DFT results

- GaAlN2 [P3m1]: PBEsol V/N 10.9 Å3/atom
- CrO₂Pd [C2/m], under biaxial strain of +2% in the (001) plane: PBEsol DOS near EF (about ±0.4 eV) 0.314 states/eV per atom, largest atomic spin magnetic moment 2.591 μB, total energy per atom referenced to zero strain 6.267 meV/atom, half-trace of the in-plane stress tensor (compression negative) 4.843 GPa [experimental value: unstrained CrO2Pd (delafossite, R-3m): ordered moment = 2.2 μB (single crystal, for Cr, 2 K, single-crystal neutron diffraction)]
- Mn2FeCo [Pmm2]: PET-OMat-S (machine-learned potential) V/N 10.4 Å3/atom
- B₃GaN₂Sb₂ [Pmm2]: rVV10 formation enthalpy 0.49 eV atom⁻¹
- Pt2CoCu9 [P4/mmm]: PBEsol DOS near EF (about ±0.4 eV) 0.633 states/eV per atom, degree of spin polarisation around EF -40.97 %, largest atomic spin magnetic moment 1.445 μB
- MoReS₂Se₂ [P3m1]: PBEsol total DOS at the Fermi energy 0.507 states/eV per atom
- Cu₃Ni [R3̄m], under biaxial strain of -1% in the (0001) plane: PBE DOS near EF (about ±0.2 eV) 0.501 states/eV per atom, mean Fermi velocity ⟨vF⟩ 5.561 10⁵ m/s
- In2GaAs3 [Imm2]: PET-MAD-S 1.6 (machine-learned potential) Hill shear modulus 29.83 GPa, Hill-averaged Young's modulus 76.22 GPa, VRH Poisson's ratio 0.278, estimated Vickers hardness (empirical correlation) 4.504 GPa, vL (polycrystal) 4.204 km/s, vt (polycrystal) 2.333 km/s
- CNTi₂ [P4/mmm], at p = 4 GPa: SevenNet-0 (machine-learned potential) lowest zone-center optical phonon frequency (negative if imaginary) 201.3 cm⁻¹
- rock-salt titanium nitride: rSCAN stiffness matrix element C44 173.5 GPa, VRH Poisson's ratio 0.235, vL (polycrystal) 10.33 km/s, vt (polycrystal) 6.080 km/s, elastic-constant Debye temperature TD 948.2 K [experimental value: C44 = 163 GPa (cubic), Poisson's ratio = 0.222 (ceramic, hot isostatically pressed at 180 MPa, about 99.3% dense, vibrating discs), longitudinal speed of sound = 9.4 km/s (Brillouin scattering), transverse speed of sound = 5.72 km/s (Brillouin scattering), Debye temperature = 636 K (B1, calorimetric, computed per mole of metal atoms only, low-temperature specific heat)]
- anatase HfO2 [I41/amd]: revPBE (remark: doubtful: it includes the strain energy of another functional's geometry) energy difference ΔE with respect to the fluorite structure -115.5 meV/atom
- TiGeSiO6 [P2], -1% biaxial strain in the (001) plane: r2SCAN V/N 16.5 Å3/atom
- ordered AuCl₀.₅I₀.₅ [R3̄m]: LDA volumetric mass density 10.38 g/cc, average nearest-neighbour interatomic distance 2.792 angstrom, a 4.098 angstrom, length of lattice vector c 18.36 angstrom, average of the 6 shortest interatomic distances from the Au site 2.819 angstrom
- BePPr₃Se₄ [P4̄3m], at p = 2 GPa: PBEsol V/N 25.6 Å3/atom
- CrB-type vanadium monoboride, (001) biaxial strain, ε∥ = +1.5%, ε⊥ = 0: WC DOS near EF (about ±0.2 eV) 0.321 states/eV per atom, mean Fermi velocity ⟨vF⟩ 3.781 10⁵ m/s
- HfBr2, sheet: LDA ionization energy 4.37 eV